Computed values

When the (100) surface of orthorhombic Cu2GeSe3 (space group Imm2) (6.1 Å film) is calculated with DFT-PBE, the DOS within ~0.2 eV of E_F is 0.408 states/eV per atom.

When the (010) surface of W3GeSi5 (space group Cm) (6.8 Å film) is calculated with DFT-PBE, the workfunction is 4.2 eV.

When a neutral N self-interstitial (N_i) in willemite-II silicon nitride (28-atom cell) is calculated with DFT (LDA), the total magnetization of the cell is 1 Bohr magnetons and the highest spin magnetic moment among all atomic sites is 0.424 Bohr magnetons.

When Nb incorporated on the Sn sublattice (Nb_Sn) in SnSiO4 (space group P-421m, No. 113) (1 in 4) is calculated with DFT-PBEsol, the ΔE_sub is -2.4 eV.

When RbBSe3 (space group P21/c) is calculated with DFT-PBEsol, the length of lattice vector a is 7.216 Å, the lattice constant b is 12.27 Å, the unit cell dimension c is 6.160 Å, the density is 4.205 g/cm3, the mean nearest-neighbour distance is 2.335 Å and the β (conventional cell) is 105.2 °. Experimentally, it has a = 7.279, b = 12.385, c = 6.169 Å (X-ray diffraction, on the paper's own axes).

When Ba2SnPbS4 (space group P21, No. 4) is calculated with GLLB-SC, the calculated band gap E_g is 2.7 eV.

When the B1 scandium nitride (0 0 1) surface (11.2 Å film) is calculated with PET-OMat-S (machine-learned potential), the surface energy per unit area is 1.2 J m⁻².

When VNbC2 (space group C2/m, No. 12) is calculated with revPBE, the DOS within ~0.4 eV of E_F is 0.460 states/eV per atom.

We ran DFT-PBE on the Fe2CoNi2 (1 1 0) surface (space group I4/mmm, No. 139) (7.0 Å film) and found that its magnetic moment is 1.7 μ_B/atom.

We ran DFT (LDA) on the CuPt-type InAlP2 (11-20) surface (8.0 Å film) and found that its E_vac − E_VBM is 5.7 eV.

When a neutral O vacancy in NiO (space group Fm-3m) (32-atom cell, O-rich) is calculated with DFT-PBE (remark: doubtful), the formation enthalpy is 1.4 eV.

When HfZrC (space group Pmn21, No. 31) is calculated with DFT (LDA) (remark: without LO-TO splitting), the highest Γ-point phonon frequency is 629 cm^-1.

When a neutral vacant Nb site (Va_Nb) in C15 NbCr2 (space group Fd-3m, No. 227) (24-atom cell) is calculated with DFT (LDA) (remark: doubtful), the DOS within ~0.4 eV of E_F is 0.979 states/eV per atom.

When a (110)-oriented film of indium arsenide (about 9 Å thick, with Sb for the outermost As) is calculated with DFT (LDA), the conduction band minimum below the vacuum level is 4.2 eV.

We ran DFT-r2SCAN on NaGa4 (space group I4/mmm, No. 139) and found that its length of lattice vector a is 4.190 Å, its unit cell dimension c is 11.13 Å, its density is 5.132 g/cm3, its mean nearest-neighbour distance is 2.670 Å and its separation of the closest pair of atoms is 2.465 Å. Measurements on it find a = 4.226, c = 11.263 Å.

We ran GFN1-xTB (tight binding) on SnGeSi14 (space group Cm) and found that its longitudinal sound speed in the polycrystalline material is 7.120 km s⁻¹, its isotropic aggregate V_S is 3.913 km s⁻¹ and its elastic Debye temperature θ_D is 459.1 K.